C4H9CaCl2N3O11 (P-1): theory against experiment

Volume. Calculations give 10.17 Å³/atom with r2SCAN+rVV10. Experiment gives 10.92 Å³/atom (296 K, diffraction).